DFT results

K₂TlSc₃F₁₂ (R3̄m, #166) by r2SCAN meta-GGA -> distance to the next valence band 1.48 eV
Ra₂CdMoO₆ (Fm3̄m, #225) by r²SCAN + spin-orbit coupling -> r2SCAN gap with the coupling 2.69 eV
ThRu₂B₂ (Fddd, #70) by r2SCAN meta-GGA (remark: metallic, and in good metals electrons carry most of the heat) -> bulk over shear modulus 3.43, longitudinal sound speed 5.26 km/s, transverse sound speed 2.41 km/s, mean sound speed 2.71 km/s, Debye temperature 329 K, minimum lattice thermal conductivity 0.93 W/(m K)
SrTi(BO₃)₂ (R3̄, #148) by r²SCAN + spin-orbit coupling -> valence spin splitting 0.00 meV, valence spin splitting coefficient α 0.00 eV Å, conduction spin splitting 0.00 meV, conduction spin splitting coefficient α 0.00 eV Å
Ta₆CrRu (I4/mmm, #139) by r2SCAN meta-GGA -> states at the Fermi level 0.57 per eV per atom
Sr₂IrZn₃Sn₄ (P4̄m2, #115) by r2SCAN meta-GGA -> electrons per atom (filled shells, Sn 5p) 3.4, band centre from the Fermi level (filled shells, Sn 5p) -3.00 eV
K₂NaNiF₆ (I4/mmm, #139) by r²SCAN+U -> mean spins with what they induce (Ni) 1 μB
KSrIrH6 (F-43m) by r2SCAN meta-GGA -> field gradient Vzz (K) 0.00 ×10²¹ V/m², field gradient Vzz (Sr) 0.00 ×10²¹ V/m², field gradient Vzz (Ir) 0.00 ×10²¹ V/m², field gradient Vzz (H) 1.16 ×10²¹ V/m², field gradient's asymmetry (H) 0.07, quadrupole coupling size (H) 0.080 MHz
Ti₂Fe₂Pt₂GaAl (P4̄m2, #115) by r2SCAN meta-GGA -> sizes of spin moments (with spin-orbit coupling, Fe) 2.12 μB
SrAcGa₃ (Cmcm, #63) by r2SCAN meta-GGA -> electrons per atom (filled shells, Ac 6d) 2.0, band centre from the Fermi level (filled shells, Ac 6d) -2.12 eV, electrons per atom (filled shells, Ac 5f) 0.3, band centre from the Fermi level (filled shells, Ac 5f) -2.81 eV, electrons per atom (filled shells, Ga 4s) 1.1, band centre from the Fermi level (filled shells, Ga 4s) -6.18 eV
CsAgNpS₃ (Cmcm, #63), 237Np Mössbauer effect by r²SCAN+rVV10 -> isomer shift against NpAl2 (Np) 1 mm/s
Rb₃K₄LiCl₈ (C2/m, #12) by r²SCAN+rVV10 shifted to the HSE06 gap -> refractive index at long wavelengths 1.56, electronic permittivity 2.42, refractive index at 589 nm 1.57, birefringence at long wavelengths 0.002, birefringence at 589 nm 0.002, Abbe number 50
CoCl2·2H2O (C2/m) by r²SCAN+U+rVV10 shifted to the HSE06 gap -> onset of direct absorption at 1 per μm 4.94 eV, theoretical onset above band gap 0.36 eV, onset of direct absorption at 10 per μm 6.14 eV, direct absorption at 589 nm 0.00 per μm, efficiency of an ideal solar cell 0.5 μm thick by direct absorption 0.0 %
Zr₂Ni₃CuIn₂ (P3m1, #156) by r2SCAN meta-GGA -> electrons per atom (filled shells, In 5s) 1.2, band centre from the Fermi level (filled shells, In 5s) -6.49 eV, electrons per atom (filled shells, In 5p) 2.6, band centre from the Fermi level (filled shells, In 5p) -2.98 eV
La₃Pd₄Cu₂ (C2/m, #12) by r2SCAN meta-GGA -> elastic constant (C11) 105 GPa, elastic constant (C12) 84.5 GPa, elastic constant (C13) 63.8 GPa, elastic constant (C22) 134 GPa, elastic constant (C23) 82.3 GPa, elastic constant (C33) 105 GPa
SrPtAl (P2₁3, #198) by r2SCAN meta-GGA -> mean Bader charge (Sr) 1.40 e, mean Bader charge (Pt) -2.91 e, mean Bader charge (Al) 1.51 e
ZrZnSb2 (Amm2) by r2SCAN meta-GGA -> mean Bader basin volume (Zr) 15.6 Å³, mean Bader basin volume (Zn) 16.0 Å³, mean Bader basin volume (Sb) 29.2 Å³
V₃Ga₂N (P4₁32, #213) by r2SCAN meta-GGA -> nearest neighbours (V–N) 2.05 Å, nearest neighbours (Ga–Ga) 2.43 Å
Sr₂Pd₆InSi (C2/m, #12) by r2SCAN meta-GGA -> unscreened plasma energy of free electrons 3.37 eV, least unscreened plasma energy over polarisations 2.95 eV, sunlight absorbed by an opaque piece 45 %, daylight through a 10 nm film 27 %, width of hyperbolic range 0.00 eV, mean interband ε2 from 800 to 2500 nm 26
Ag3BiF6 (P21/c) by r2SCAN meta-GGA -> gap slope with pressure 13.4 meV/GPa, theoretical gap slope with log volume -0.50 eV, hydrostatic bulk modulus 37.4 GPa
TiV₂Ga (Ama2, #40) by r2SCAN meta-GGA -> bulk modulus 125 GPa
BaAlSi₄O₃N₅ (Cmc2₁, #36) by r2SCAN meta-GGA -> volume 12.9 Å³ per atom [observed: volume 13.17 Å³/atom (298 K, diffraction)]
Rb₂SmTmS₄ (P2/m, #10) by r²SCAN+rVV10 -> volume 27.1 Å³ per atom
Ba₂Ni₂As₂N (C2/m, #12) by r2SCAN meta-GGA -> shear modulus 31.3 GPa, Young's modulus 80.4 GPa, Poisson ratio 0.28, density 6.26 g/cm³, hydrostatic bulk modulus 60.4 GPa, universal anisotropy index 0.45